Q: What does r²SCAN give for hexagonal AlNi₂Th (space group No. 194)?
A: The net magnetic moment is 0.00 μB/atom.

Task: estimate the r²SCAN result for monoclinic TiSc₂N₃ (space group No. 12).
Answer: volume 10.6 Å³/atom

Task: estimate the r2SCAN+U result for orthorhombic FeCuO₃ (space group No. 51).
Answer: formation energy -0.83 eV/atom

Q: What does HSE06 give for CdAlSbTe (space group R3m)?
A: The formation energy is -0.41 eV/atom.

Experiment gives Fe3O7P (R3m) a volume of 11.54 Å³/atom (diffraction).
Q: What does r2SCAN+U give for grattarolaite (Fe₃O₇P)?
A: The volume is 11.6 Å³/atom.

Q: What does r2SCAN+DMFT at 600 K, paramagnetic give for monoclinic Cr₂F₅ (space group No. 15)?
A: The largest instantaneous local moment along one axis by DMFT is 3.96 μB, the paramagnet's largest lasting local moment along one axis by DMFT is 3.93 μB and the gap of the paramagnet by DMFT is 3.8 eV.

Q: What does r²SCAN give for trigonal Ag₂Pt (space group No. 164)?
A: The density is 13.94 g/cm³, the energy above competing phases is 0 meV/atom, the cohesive energy is 3.86 eV/atom and the states at Fermi level is 0.35 per eV per atom.

Measurements on Ti2O3 (R-3c) find a work function of 3.9 eV (single crystal, (10-12) face, UHV cleaved).
Task: estimate the r²SCAN result for the (112̄0) face of corundum-type Ti₂O₃ (space group No. 167).
Answer: work function 3.74 eV

Task: estimate the r²SCAN result for the (010) face of monoclinic Na₂CN₂ (space group No. 12).
Answer: ionization energy 4.58 eV

Task: estimate the r2SCAN+rVV10 result for rhombohedral SnPtSi (space group No. 166).
Answer: shear modulus 27 GPa and Young's modulus 73 GPa

Task: estimate the r2SCAN+rVV10 result for the (201) face of stibnite Sb₂S₃.
Answer: surface energy 0.30 J/m2

Task: estimate the r2SCAN+DMFT at 600 K with a fixed double counting, paramagnetic result for D023 MnPd3 (space group I4/mmm).
Answer: paramagnet's gap by DMFT 0.0 eV, largest instantaneous local moment along one axis by DMFT 4.22 μB and paramagnet's largest lasting local moment along one axis by DMFT 4.10 μB

Task: estimate the r²SCAN result for orthorhombic La₃TlO₆ (space group No. 36).
Answer: volume 16.7 Å³/atom

Task: estimate the r²SCAN result for alpha-CrCdO₄.
Answer: net magnetic moment 0.00 μB/atom

Task: estimate the r²SCAN result for tetragonal Ga₂Pt₅Y (space group No. 139).
Answer: density 15.65 g/cm³, cohesive energy 5.65 eV/atom and states at Fermi level 0.21 per eV per atom

Q: What does r²SCAN give for spinel WNa₂O₄?
A: The bulk modulus is 60 GPa.

Q: What does r²SCAN give for tetragonal Ta₂ZrN (space group No. 129)?
A: The density is 12.59 g/cm³, the energy above competing phases is 36 meV/atom, the cohesive energy is 7.54 eV/atom and the states at Fermi level is 0.62 per eV per atom.

Task: estimate the r²SCAN result for the (103) face of tetragonal Fe₃YBa₂O₈ (space group No. 123).
Answer: surface energy 1.12 J/m2

Task: estimate the HSE06 result for orthorhombic PdSm₂O₄ (space group No. 64) (remark: 4f levels left out).
Answer: calculated band gap 1.68 eV

Task: estimate the r²SCAN result for the (101̄0) face of hexagonal GaV₄C₃ (space group No. 194).
Answer: work function 4.23 eV

Q: What does r²SCAN give for Y2Rh12Ge7 (space group P-6)?
A: The volume is 15.6 Å³/atom.

Task: estimate the r2SCAN+rVV10 result for the (201̄) face of monoclinic TlSeS (space group No. 5).
Answer: surface energy 0.32 J/m2

Task: estimate the HSE06 result for monoclinic ZnCu₂SiSe₃S (space group No. 8).
Answer: calculated band gap 1.79 eV

Q: What does r²SCAN give for Fe7Ni5 (space group C2/m)?
A: The formation energy is -0.06 eV/atom.